Simulation summary

HSE06 gives Ba2CdTeO6 (space group Fm-3m) a calculated smallest direct gap of 2.927 eV. In the lab, Ba2CdTeO6 (I4/m) shows a band gap of 3.3 eV (powder, diffuse reflectance).
HSE06 predicts that LaLi2S3 (space group P-3m1, trigonal) has an atomic volume of 20.7 Å^3/atom.
PBEsol0+SOC predicts that Ga4SnSb2Te (space group I-42m) has a calculated band-gap energy of 1.20 eV.
AM05 predicts that W2RuN3 (space group Cm, monoclinic) has a calculated band-gap energy of 0.00 eV.
PBEsol gives BeNaSb (space group P4/nmm, tetragonal) an E_f of -0.15 eV atom⁻¹.
MS2 predicts that AuMoTi2 (space group Fm-3m, cubic) has an atomic volume of 15.9 Å^3/atom.
EAM (force field) gives NiPtCo2 (space group I4/mmm, tetragonal) (-1% biaxial strain in the (100) plane) an atomic volume of 11.7 Å^3/atom.
PET-MAD-S 1.6+D3(BJ) (machine-learned potential) gives Fr2Ag2TiTe4 (space group C222) a bulk modulus B0 of 22 GPa.